First-principles data

Within PBE, the (110) surface of TiMoGe2Si2 (space group F222) (8.4 Å film) is found to have a workfunction of 4.2 eV.
Within PBEsol, rock-salt lead selenide(110) (19.8 Å thick) (remark: doubtful: it includes the strain energy of another functional's geometry) is found to have a surface formation energy of 0.5 J m-2.
orthorhombic InGaAl6As8 (space group #44) was studied in PBEsol, where its calculated electronic band gap equals 1.0 eV.
The (11-20) surface of MgInAlO4 (space group R3m) (6.6 Å film) was studied in PBE+D3(BJ), where its IP equals 5.7 eV.
Experiment gives WMoS2Se2 (alloy, P63/mmc) an optical gap of 1.74 eV (nanostructure, UV-Vis absorbance). Within HSE06@PBE, monoclinic WMoS2Se2 (space group #6) is found to have a calculated electronic band gap of 1.2 eV.
Within PBE, tetragonal LaSi2TaO8(100) (space group #119) (6.9 Å thick) is found to have an IP of 7.3 eV.
An Ag dopant on a Si site in orthorhombic GeSiO4 (space group #65) (1 of 4 replaced) was studied in PBEsol, where its substitutional energy equals 9.7 eV.
Within PBEsol, CaBe2Ge2-type LaNi2As2(100) (8.4 Å thick) is found to have a surface formation energy of 1.2 J m-2.
Experimentally, undoped LiNbO3 (R3c) has an optical gap of 3.78 eV. Within WC, a neutral Nb-on-Li antisite in ilmenite-type lithium niobate (supercell of 40 atoms) is found to have a calculated width of the largest electronic gap close to EF of 2.703 eV and a calculated ε(lowest unoccupied) − ε(highest occupied) of 0.000 eV.
An ultrathin sheet of rhombohedral antimony(III) telluride (space group #166) (1 layer thick) was studied in PET-OMAD-S+D3(BJ) (machine-learned potential), where its cleavage energy equals 0.8 J m-2.
NiAsP (space group Pca21) was studied in r²SCAN, where its electronic DOS in a window of about ±0.4 eV centered on the Fermi energy equals 0.189 states/eV per atom.
Experimentally, Bi2S3 (Pnma) has a smallest direct gap of 1.7 eV (electrodeposited film). A sheet of Bi2S3 (space group R-3m) (1 layer) was studied in rev-vdW-DF2, where its calculated lowest direct band-gap energy E_dir equals 1.486 eV.
A neutral C interstitial defect in cubic MoZn7 (space group #225) (supercell of 32 atoms) was studied in PBEsol, where its maximum displacement of a host atom from its unrelaxed position equals 0.192 Å.
Experiment gives ZnTe (cubic) an ionisation energy of 5.76 eV (298 K, photoelectric threshold). wurtzite zinc telluride(11-20) (4.2 Å thick) was studied in LDA, where its IP equals 5.8 eV.
Within PBE, trigonal AlBNP(11-20) (space group #156) (9.5 Å thick) is found to have a calculated electronic band gap of 1.6 eV.
monoclinic Ta3WO8 (space group #12) was studied in r²SCAN, where its ρ equals 10.24 g/cc, its mean nearest-neighbour (NN) spacing equals 1.992 Å, its cell parameter a equals 9.937 Å, its b equals 5.621 Å, its c equals 4.961 Å and its cell angle beta (conventional cell) equals 90.14 deg.
A Hf dopant on a vanadium site in a sheet of vanadium disulfide (1 of 12 replaced) was studied in PBEsol, where its workfunction equals 5.6 eV.
Within PBE, a Sn dopant on a Ge site (site 4 of 8) in monoclinic Ge4Si3 (space group #8) (1 of 24 replaced) is found to have a cell parameter a of 6.926 Å, a b of 3.999 Å, a c of 22.95 Å, an average distance from the impurity site to the 4 nearest atoms of 2.587 Å and a volumetric strain based on volume per atom of 1.127 %.
A neutral H interstitial defect in hexagonal Li7Mg (space group #187) (Mg-rich environment, 48 atoms per supercell) was studied in r²SCAN, where its formation energy E_f equals -0.4 eV.
trigonal Al2GaP2As(11-20) (space group #156) (3.9 Å thick) was studied in LDA, where its conduction band minimum below the vacuum level equals 4.0 eV.
monoclinic Sc3B5P8 (space group #6) was studied in PBEsol, where its ρ equals 3.166 g/cc, its mean nearest-neighbour (NN) spacing equals 2.047 Å, its cell parameter a equals 5.399 Å, its b equals 3.218 Å, its c equals 13.34 Å and its cell angle beta (conventional cell) equals 98.82 deg.
Within PBE, rhombohedral Hf4C3N (space group #166) is found to have an electronic DOS in a window of about ±0.4 eV centered on the Fermi energy of 0.148 states/eV per atom.
Within revPBE+D3(BJ), rhombohedral CuGaPCl(11-20) (space group #160) (5.8 Å thick) is found to have a conduction band minimum below the vacuum level of 4.0 eV.
A Bi dopant on a Se site (site 4 of 10) in triclinic Cd8Zn3HgS2Se10 (space group #1) (1 of 10 replaced) was studied in PBE, where its substitutional energy equals 2.2 eV.
orthorhombic NbW(010) (space group #65) (9.0 Å thick) was studied in PBEsol, where its mean nearest-neighbour (NN) spacing equals 2.715 Å, its separation of the film's two opposite outermost atomic planes equals 6.832 Å and its shortest interatomic distance equals 2.654 Å.
trigonal GaAlN2(11-20) (space group #156) (7.9 Å thick) was studied in PET-OMat-S (machine-learned potential), where its surface formation energy equals 2.0 J m-2.
tetragonal PTO (space group #99) was studied in HSE06, where its calculated width of the largest electronic gap close to EF equals 2.908 eV and its calculated ε(lowest unoccupied) − ε(highest occupied) equals 2.908 eV.
trigonal SiSn(11-20) (space group #156) (8.5 Å film with H-terminated surfaces) was studied in PBEsol, where its conduction band minimum below the vacuum level equals 3.4 eV.
Within r²SCAN, orthorhombic PdNi6AgIn4 (space group #25) is found to have an electronic DOS in a window of about ±0.4 eV centered on the Fermi energy of 0.664 states/eV per atom.
rhombohedral aluminum oxide(11-20) (space group #160) (6.0 Å thick) was studied in PBEsol, where its IP equals 6.7 eV.
orthorhombic W2MoSi6 (space group #21) was studied in MS2 (remark: doubtful: it includes the strain energy of another functional's geometry), where its heat of formation equals -0.2 eV per atom.
Within HSE06, monoclinic ScBiSb2Se3Te3 (space group #6) is found to have a calculated lowest direct band-gap energy E_dir of 1.137 eV.